Q: What does vdW-DF give for Co<sub>2</sub>MgSi [No. 225]?
A: The V/N is 12.1 A^3/atom.

Experiment gives unstrained B (R-3m) a volume of 7.32 Å³/atom (diffraction).
Q: What does PET-OMAD-S (machine-learned potential) give for alpha-B [No. 166] (under biaxial strain of +2.4% in the (11-20) plane)?
A: The V/N is 7.5 A^3/atom.

Q: What does DFT (r2SCAN) give for Ba<sub>3</sub>As<sub>2</sub>Sb [No. 189]?
A: The V/N is 38.9 A^3/atom.

Task: estimate the DFT (PBEsol) result for Co3Fe [Pmmn].
Answer: V/N 10.6 A^3/atom

Task: estimate the DFT-LDA result for ScBi [No. 221].
Answer: V/N 23.8 A^3/atom

Q: What does DFT (PBEsol) give for AgCu<sub>4</sub>S<sub>4</sub> [No. 164]?
A: The V/N is 16.4 A^3/atom.

Task: estimate the DFT (r2SCAN) result for YTiTa<sub>2</sub>O<sub>8</sub> [No. 3].
Answer: V/N 12.1 A^3/atom

Task: estimate the DFT (PBEsol) result for MgCd<sub>3</sub>Po<sub>4</sub> [No. 215].
Answer: V/N 37.2 A^3/atom

Q: What does mBEEF give for SnGeSeTe [No. 160] (under biaxial strain of -2% in the (10-10) plane)?
A: The V/N is 26.5 A^3/atom.

Task: estimate the DFT (r2SCAN) result for In<sub>5</sub>N<sub>2</sub>Sb<sub>3</sub> [No. 44] (uniaxially strained by -0.8% along [010]).
Answer: V/N 23.6 A^3/atom

Q: What does DFT (r2SCAN) give for Rb<sub>3</sub>AgNa<sub>2</sub>Li<sub>2</sub>Te<sub>4</sub> [No. 42]?
A: The V/N is 33.6 A^3/atom.

Q: What does DFT (r2SCAN) give for LiNaAl2Se4 [Fmm2]?
A: The V/N is 24.7 A^3/atom.

Task: estimate the rev-vdW-DF2 result for WMoSe<sub>4</sub> [No. 187] (P-6m2 chemical order, 50% hetero-pairs).
Answer: V/N 20.6 A^3/atom

Q: What does PET-OMat-S (machine-learned potential) give for WFe<sub>2</sub>Ni [No. 123] (under biaxial strain of -1.6% in the (001) plane)?
A: The V/N is 11.6 A^3/atom.

Task: estimate the DFT (PBEsol) result for Ca2Sc2O5 [P4/mmm].
Answer: V/N 13.3 A^3/atom

Q: What does DFT (PBEsol) give for HfTa2VC3 [R3m] (+2% biaxial strain in the (0001) plane)?
A: The V/N is 12.2 A^3/atom.